Calculated properties

B4 zinc(II) oxide, (10-10) facet, 8.4 Å thick film
functional: PBE+D3(BJ)+U
electron affinity χ: 4.62 eV
measured: electron affinity = 4.6 eV (single crystal, (10-10) face, sputtered and annealed, extrapolated to time zero after annealing, ARUPS)

Li3InGa (R3m), (11-20) surface, 4.5 Å film
functional: PBEsol
mean nearest-neighbor separation: 2.713 Å
distance between the top and bottom atomic planes of the slab: 2.834 Å
shortest interatomic contact: 2.672 Å

Cd8SSeTe6 (Pmm2)
functional: r2SCAN
effective mass of electrons: 0.09 mₑ

G-phase Zr6Co7Al16, neutral Zr-on-Co antisite (Zr_Co) (site 1 of 2), relative to the pure elements, supercell of 29 atoms
functional: SevenNet-0 (machine-learned potential)
formation energy: 2.03 eV

AlGa3P4 (P-43m), Sn-on-Ga substitution (Sn_Ga), substitution level 1/12
functional: r²SCAN+rVV10
substitution energy: 2.08 eV

TaNbTiVSe8 (P-1)
functional: PET-OMat-S (machine-learned potential)
compression modulus: 56 GPa

Y2Sc3N5 (C2/m), neutral vacant N site (Va_N) (next to 3 Sc and 3 Y), periodic cell with 30 atoms
functional: PBEsol
mean outward relaxation of the nearest neighbours around the defect: 0.090 Å
max. displacement of host atoms: 0.127 Å

PtPdCo2Si4 (Pm)
functional: PBE
volume per atom: 13.4 Å³/atom

CaCuH3 (Pm-3m), Co-on-Cu substitution (Co_Cu), substitution level 1/8
functional: PBEsol
a: 3.554 Å
average nearest-neighbor distance at the 6-coordinate dopant site: 1.662 Å
change in cell volume per atom: -1.093 %

MnPS3 (C2/m), sheet, 2 layers
functional: HSE06
remark: not the ground state
computed energy gap: 1.90 eV
measured: bulk MnPS3 (C2/m): optical gap = 2.94 eV (with localised transitions between d levels at lower energies, at 5 K)

FeMoAs2 (Pmn21), (100) facet, 6.7 Å thick film
functional: PBE
N(E) within ~0.2 eV of EF: 0.821 states/eV per atom
DOS spin polarization near EF: -18.61 %
largest atomic spin magnetic moment: 2.316 μ_B

2H-tin(IV) sulfide, sheet, number of layers: 2
functional: PBE+D3(BJ)
ionisation energy: 6.73 eV
measured: SnS2 (P-3m1): ionisation energy = 6.44 eV (single crystal, 300 K, slight surface contamination, possible band bending, XPS)

Ti (Fm-3m)
functional: LDA
N(E) within ~0.4 eV of EF: 1.635 states/eV per atom

Ga2Al2PAs3 (R3m), (11-20) facet, 7.9 Å thick film
functional: LDA
mean nearest-neighbor separation: 2.376 Å
distance between the top and bottom atomic planes of the slab: 6.491 Å
shortest interatomic contact: 2.304 Å

LuNbO4 (P21), (001) surface, 5.3 Å film
functional: PBEsol
computed direct band gap: 2.681 eV

Mn2IrPd (C2/m), neutral vacant Pd site (Va_Pd), periodic cell with 32 atoms
functional: PBEsol
N(E) within ~0.4 eV of EF: 1.002 states/eV per atom
DOS spin polarization near EF: 1.61 %
total spin magnetic moment of the cell: 0.150 μ_B
largest atomic spin magnetic moment: 3.092 μ_B

SiGe (Cmc21), neutral interstitial Li (Li_i), 32-atom simulation cell, +2.4% equibiaxial strain parallel to (10-10)
functional: PBEsol
max. displacement of host atoms: 0.065 Å

In5P2AsSb2 (R3m), (11-20) surface, 4.4 Å film
functional: HSEsol
computed direct band gap: 2.215 eV

ScAlO3 (R3m), (11-20) surface, 9.6 Å film
functional: rigid-ion Morse (force field)
surface energy per unit area: 1.85 J m-2

Li3Al2GaO6 (P31m), (10-10) facet, 9.3 Å thick film
functional: PBE
surface energy per unit area: 0.98 J m-2

orthorhombic indium(II) sulfide, (001) facet, 5.9 Å thick film
functional: PBEsol
surface energy per unit area: 0.66 J m-2

BiSb5S4Te5 (P1), neutral vacant Sb site (Va_Sb) (site 3 of 5), relative to the pure elements, supercell of 30 atoms
functional: optB88-vdW
remark: doubtful: it includes the strain energy of another functional's geometry
formation energy: 1.84 eV

KLaTi2O6 (I-42m)
functional: PBEsol
remark: doubtful
effective mass of electrons: 1.05 mₑ

MnRuP2 (P21/m)
functional: PET-OMat-S (machine-learned potential)
Voigt–Reuss–Hill shear modulus: 108.0 GPa
Hill-averaged Young's modulus: 273.2 GPa
Poisson's ratio from the Hill-averaged bulk and shear moduli: 0.265
vL (polycrystal): 6.821 km s⁻¹
transverse wave speed cT in a polycrystalline solid: 3.860 km s⁻¹
Debye temperature ΘD from the average sound velocity: 551.0 K